When HfFeSi (space group #62) is calculated with DFT (PBEsol), the average volume per atom is 14.1 Å³ per atom.
When Ag2HgGeSe4 (space group #82) is calculated with r2SCAN+rVV10, the average volume per atom is 26.2 Å³ per atom.
We ran DFT (r2SCAN) on MnP-type PtGe and found that its average volume per atom is 16.4 Å³ per atom. Measurements on it find a volume of 16.14 Å³/atom (diffraction).
We ran DFT (r2SCAN) on NdBi2TiNbO9 (space group P21) and found that its average volume per atom is 13.3 Å³ per atom.
We ran hybrid DFT (HSE06) on CTe8S7O32 (space group #1) and found that its average volume per atom is 15.4 Å³ per atom.
We ran hybrid DFT (HSE06) on Y3GaN2 (space group #194) and found that its average volume per atom is 18.0 Å³ per atom.
We ran DFT (r2SCAN) on LaSnGe (space group Cmcm) and found that its average volume per atom is 27.5 Å³ per atom.
When Sn4P3 (space group #166) is calculated with DFT (PBEsol), the average volume per atom is 22.6 Å³ per atom.
We ran B3LYP on MgZn15Ga8O16N8 (space group #1) and found that its average volume per atom is 12.1 Å³ per atom.
We ran r2SCAN+rVV10 on BaInAlSe4 (space group #125) and found that its average volume per atom is 30.6 Å³ per atom.
We ran DFT (r2SCAN) on PrPdZn (space group #189) and found that its average volume per atom is 21.2 Å³ per atom.
We ran r2SCANh on Sr8Pt8Te7SeO48 (space group #149) and found that its average volume per atom is 14.0 Å³ per atom.
We ran r2SCAN+rVV10 on CuSbS (space group #62) and found that its average volume per atom is 22.1 Å³ per atom.
We ran DFT (r2SCAN) on CeCoAl (space group #12) and found that its average volume per atom is 18.4 Å³ per atom.
When Bi24TiSb7Te48 (space group #8) is calculated with r2SCAN+rVV10, the average volume per atom is 35.6 Å³ per atom.
When NaH2As3O9 (space group #2) is calculated with r2SCAN+rVV10, the average volume per atom is 11.3 Å³ per atom. In experiments on it, the volume is 11.56 Å³/atom (diffraction).
When RbNdS2 (space group #166) is calculated with r2SCAN+rVV10, the average volume per atom is 29.0 Å³ per atom. As measured, it has a volume of 29.06 Å³/atom (293 K, diffraction).
When CoAl2 (space group #225) is calculated with DFT (r2SCAN), the average volume per atom is 14.7 Å³ per atom.
We ran r2SCAN+rVV10 on CsAuGeSe3 (space group C2/m) and found that its average volume per atom is 31.8 Å³ per atom.
When Sc4BSe3 (space group #166) is calculated with DFT (r2SCAN), the average volume per atom is 19.2 Å³ per atom.
We ran DFT (r2SCAN) on TaW15B16 (space group C2) and found that its average volume per atom is 10.4 Å³ per atom.
We ran DFT (r2SCAN) on Ir2HfSi (space group #62) and found that its average volume per atom is 15.3 Å³ per atom.
We ran r2SCAN+U on Ca3PdV4(PO4)8 (space group #12) and found that its average volume per atom is 11.8 Å³ per atom.
When ScTi2PtN (space group I4/mcm) is calculated with DFT (r2SCAN), the average volume per atom is 14.4 Å³ per atom.
When NiTi5Nb18O36 (space group P3) is calculated with r2SCAN+U, the average volume per atom is 13.1 Å³ per atom.
We ran DFT (r2SCAN) on YPt2Al (space group #194) and found that its average volume per atom is 18.6 Å³ per atom.
We ran DFT (r2SCAN) on CePt3B (space group P4mm) and found that its average volume per atom is 16.4 Å³ per atom.
When MgZr4O4N (space group #87) (spin polarisation off) is calculated with DFT (r2SCAN), the average volume per atom is 11.5 Å³ per atom.
When wurtzite-stannite Cu2ZnGeS4 is calculated with r2SCAN+rVV10, the average volume per atom is 18.3 Å³ per atom.
When Hg7CdZn8S16 (space group P1) is calculated with r2SCANh, the average volume per atom is 22.5 Å³ per atom.
When CdNiFe4O8 (space group #160) is calculated with r2SCAN+U, the average volume per atom is 11.2 Å³ per atom.
When Sc2Cd3Si (space group #26) is calculated with DFT (r2SCAN), the average volume per atom is 20.7 Å³ per atom.